Simulation summary

Task: estimate the GGA-PBEsol result for Al2CS [P3m1].
Answer: C13 32.69 GPa, C33 170.8 GPa, C44 39.00 GPa, Poisson's ratio (Voigt–Reuss–Hill average) 0.246, longitudinal sound speed in the polycrystalline material 8.146 km s⁻¹ and isotropic aggregate V_S 4.729 km s⁻¹

Q: What does LDA give for InAl2BSb4 [P3m1, No. 156]?
A: The enthalpy of formation is 0.2 eV atom⁻¹.

Q: What does GGA-PBE give for BeH2 [P3121]?
A: The cell volume per atom is 8 Å³/atom.
When BeH2 (Ibam) is measured, the volume is 8.09 Å³/atom (diffraction).

Q: What does r²SCAN give for SiSn [I-4m2, No. 119]?
A: The unit-cell parameter a is 5.320 Å, the unit cell dimension c is 3.044 Å, the density is 5.659 g/cm³ and the mean nearest-neighbour (NN) spacing is 2.767 Å.

Q: What does LDA give for In2Ga3P2As3 [Imm2, No. 44] (uniaxially strained by -4.5% along [001], zero transverse strain)?
A: The hole effective mass (harmonic mean over directions) is 0.090 m_e.

Task: estimate the LDA result for Ga3Al3Sb3Bi2As [Cm, No. 8].
Answer: cell volume per atom 28 Å³/atom

Task: estimate the HSE06@PBE result for Ga3P2As [P3m1, No. 156] (at 4 GPa).
Answer: calculated band gap 1.9 eV

Task: estimate the GGA-PBEsol result for Ru3Rh2 [C2/m, No. 12].
Answer: electronic density of states near the Fermi level (within about 0.2 eV) 1.038 states/eV per atom